First-principles data

As_Nb in hexagonal NbB2 (1 in 8) was studied in DFT-PBEsol, where its a-axis lattice constant equals 3.095 angstrom, its cell length c equals 3.347 angstrom, its mean distance between the dopant and its 12 nearest neighbours equals 2.492 angstrom and its volumetric strain based on volume per atom equals 1.702 %.

Within DFT-r2SCAN, Mg3VRh4 in R-3m is found to have an a-axis lattice constant of 4.337 angstrom and a cell length c of 21.07 angstrom.

Within DFT-r2SCAN, Hf4Zr10Ta2ON15 in P1 is found to have an a-axis lattice constant of 6.287 angstrom, a cell parameter along the b axis of 6.317 angstrom and a cell length c of 9.972 angstrom.

Cl_Se in CdHg2S2Se in Cmc21 (1 in 6) was studied in DFT-r2SCAN, where its a-axis lattice constant equals 12.78 angstrom, its cell parameter along the b axis equals 7.374 angstrom, its cell length c equals 6.956 angstrom, its mean distance between the dopant and its 4 nearest neighbours equals 2.923 angstrom and its volumetric strain based on volume per atom equals 1.370 %.

Within DFT-r2SCAN, ZrPdSi in Pnma is found to have an a-axis lattice constant of 6.635 angstrom, a cell parameter along the b axis of 3.899 angstrom and a cell length c of 7.613 angstrom. When ZrPdSi (Pnma) is measured, a = 6.59, b = 3.89, c = 7.57 Å (quoted from experiment, on the paper's own axes).

La2YScO6 in Pm was studied in DFT-PBEsol, where its a-axis lattice constant equals 5.947 angstrom, its cell parameter along the b axis equals 3.898 angstrom and its cell length c equals 6.238 angstrom.

Sn_Al (next to 3 Ni and 3 Pd) in Zr2PdNi3Al2 in P3m1 (1 in 8) was studied in DFT-r2SCAN, where its a-axis lattice constant equals 4.150 angstrom, its cell length c equals 8.229 angstrom, its mean distance between the dopant and its 6 nearest neighbours equals 2.581 angstrom and its volumetric strain based on volume per atom equals 1.310 %.

MgCd3SSe3 in P1 was studied in DFT-HSE06, where its a-axis lattice constant equals 4.274 angstrom, its cell parameter along the b axis equals 7.382 angstrom, its cell length c equals 8.151 angstrom, its ρ equals 4.774 g/cm3, its ⟨dNN⟩ equals 2.569 angstrom and its mean interatomic distance between sulfur and its 4 nearest neighbouring atoms equals 2.554 angstrom.

Within DFT-r2SCAN, In2AlAs3 in C2 is found to have an a-axis lattice constant of 13.32 angstrom, a cell parameter along the b axis of 5.957 angstrom, a cell length c of 8.427 angstrom and a conventional unit-cell parameter β of 108.5 degrees.

Within DFT-r2SCAN, As_N (site 2 of 2) in In3NP2 in Cm (1 in 6) is found to have an a-axis lattice constant of 17.28 angstrom, a cell parameter along the b axis of 4.002 angstrom, a cell length c of 8.058 angstrom, a mean distance between the dopant and its 4 nearest neighbours of 2.609 angstrom and a volumetric strain based on volume per atom of 3.414 %.

Bi_Ti (14-fold site) in Ti2Ni in Fd-3m (1 in 16) was studied in DFT-r2SCAN, where its a-axis lattice constant equals 11.29 angstrom, its mean distance between the dopant and its 14 nearest neighbours equals 2.945 angstrom and its volumetric strain based on volume per atom equals 1.356 %.

Within DFT-r2SCAN, TiTaIr2 in P4/mmm is found to have an a-axis lattice constant of 2.915 angstrom and a cell length c of 7.214 angstrom.

LaAg3In2 in P63/mmc was studied in DFT-r2SCAN, where its a-axis lattice constant equals 4.816 angstrom, its cell length c equals 13.54 angstrom, its ρ equals 8.452 g/cm3, its ⟨dNN⟩ equals 2.950 angstrom and its minimum distance between any two atoms equals 2.887 angstrom.

Within DFT-PBEsol, Co2Pt4AuCu in P4mm is found to have an a-axis lattice constant of 2.716 angstrom and a cell length c of 14.97 angstrom.

Within DFT-PBEsol, MnRuCoSn in F-43m is found to have an a-axis lattice constant of 6.046 angstrom, a ρ of 10.03 g/cm3, a ⟨dNN⟩ of 2.618 angstrom and a minimum distance between any two atoms of 2.618 angstrom.

Within DFT-PBEsol, Lu_Ti (6-fold site) in Ti3C2Si MAX phase (1 in 24) is found to have an a-axis lattice constant of 3.061 angstrom, a cell length c of 17.65 angstrom, a mean distance between the dopant and its 6 nearest neighbours of 2.266 angstrom and a volumetric strain based on volume per atom of 1.578 %.

Cl_O (site 1 of 3) in NaPb2O6I in P21/c (1 in 24) was studied in DFT-HSE06, where its a-axis lattice constant equals 6.142 angstrom, its cell parameter along the b axis equals 5.758 angstrom, its cell length c equals 10.29 angstrom and its volumetric strain based on volume per atom equals 6.438 %.

Within DFT-PBEsol, Al_Mn in LiMnPO4 in Cmcm (1 in 4) (remark: not the ground state) is found to have an a-axis lattice constant of 5.517 angstrom, a cell parameter along the b axis of 8.309 angstrom, a cell length c of 6.117 angstrom, a mean distance between the dopant and its 6 nearest neighbours of 1.976 angstrom and a volumetric strain based on volume per atom of -3.184 %.

Sn_Sb in Ga5PAs3Sb in Cm (1 in 5) was studied in DFT-r2SCAN, where its a-axis lattice constant equals 13.43 angstrom, its cell parameter along the b axis equals 4.000 angstrom, its cell length c equals 9.941 angstrom, its mean distance between the dopant and its 4 nearest neighbours equals 2.586 angstrom and its volumetric strain based on volume per atom equals -0.044 %.

Within DFT-r2SCAN, K_Ba in BaLa2S4 in I-42d (1 in 4) is found to have an a-axis lattice constant of 8.931 angstrom, a cell length c of 8.961 angstrom, a mean distance between the dopant and its 8 nearest neighbours of 3.197 angstrom and a volumetric strain based on volume per atom of -0.770 %.

Sn_In in InGaSb2 in Pmc21 (1 in 8) was studied in DFT-r2SCAN, where its a-axis lattice constant equals 4.510 angstrom, its cell parameter along the b axis equals 7.796 angstrom, its cell length c equals 7.337 angstrom, its mean distance between the dopant and its 4 nearest neighbours equals 2.850 angstrom and its volumetric strain based on volume per atom equals 1.218 %.

Within r2SCAN+D3(BJ), VMo2TaS8 in Pmm2 is found to have an a-axis lattice constant of 3.213 angstrom, a cell parameter along the b axis of 12.11 angstrom and a cell length c of 5.575 angstrom.

Pt_Ag (next to 10 Ag and 2 Ni) in NiAg8 in I4/mmm (1 in 24) was studied in DFT-r2SCAN, where its a-axis lattice constant equals 8.575 angstrom, its cell length c equals 4.014 angstrom, its mean distance between the dopant and its 12 nearest neighbours equals 2.829 angstrom and its volumetric strain based on volume per atom equals -0.577 %.

Within DFT-r2SCAN, Ir substituting for V in V2AlC MAX phase in P63/mmc (1 in 16) is found to have an a-axis lattice constant of 2.897 angstrom, a cell length c of 13.06 angstrom, a mean distance between the dopant and its 3 nearest neighbours of 2.182 angstrom and a volumetric strain based on volume per atom of 0.456 %.

Within DFT-r2SCAN, Sb substituting for Pb in PbTi3O7 in P21/m (1 in 4) is found to have an a-axis lattice constant of 6.574 angstrom, a cell parameter along the b axis of 3.801 angstrom, a cell length c of 10.73 angstrom, a mean distance between the dopant and its 5 nearest neighbours of 2.276 angstrom and a volumetric strain based on volume per atom of -0.813 %.

Mg5YAg6 in P2/m was studied in DFT-r2SCAN, where its a-axis lattice constant equals 4.798 angstrom, its cell parameter along the b axis equals 6.717 angstrom, its cell length c equals 7.524 angstrom and its conventional unit-cell parameter β equals 108.2 degrees.

Within DFT-r2SCAN, Fe_Ni (site 2 of 2) in RhNi4Cu15 in P4/mmm (25% Fe) is found to have an a-axis lattice constant of 3.572 angstrom, a cell length c of 17.98 angstrom, a mean distance between the dopant and its 12 nearest neighbours of 2.550 angstrom and a volumetric strain based on volume per atom of 1.198 %.

Within DFT-r2SCAN, Mo substituting for Ni in Ni2In3 in P-3m1 (1 in 12) is found to have an a-axis lattice constant of 4.417 angstrom, a cell length c of 5.320 angstrom, a mean distance between the dopant and its 11 nearest neighbours of 2.800 angstrom and a volumetric strain based on volume per atom of 2.166 %.

Within DFT-r2SCAN, Cu2O3 in Fdd2 is found to have an a-axis lattice constant of 9.577 angstrom, a cell parameter along the b axis of 11.88 angstrom, a cell length c of 3.447 angstrom, a ρ of 5.934 g/cm3, a ⟨dNN⟩ of 1.813 angstrom and a minimum distance between any two atoms of 1.791 angstrom.

Mo4Cr3 in Cmmm was studied in DFT-r2SCAN, where its a-axis lattice constant equals 4.806 angstrom, its cell parameter along the b axis equals 8.315 angstrom and its cell length c equals 4.899 angstrom.

CaAlSiO4F in C2/c was studied in DFT-HSE06, where its a-axis lattice constant equals 6.460 angstrom, its cell parameter along the b axis equals 8.497 angstrom and its cell length c equals 6.958 angstrom. As measured, it has a = 6.438 Å (295 K, powder XRD, on the paper's own axes).

Within DFT-r2SCAN, La_Ba in Ba3Cr2S6 in R-3c (1 in 12) (remark: not the ground state) is found to have an a-axis lattice constant of 11.83 angstrom, a cell length c of 13.00 angstrom, a mean distance between the dopant and its 8 nearest neighbours of 3.058 angstrom and a volumetric strain based on volume per atom of -0.314 %.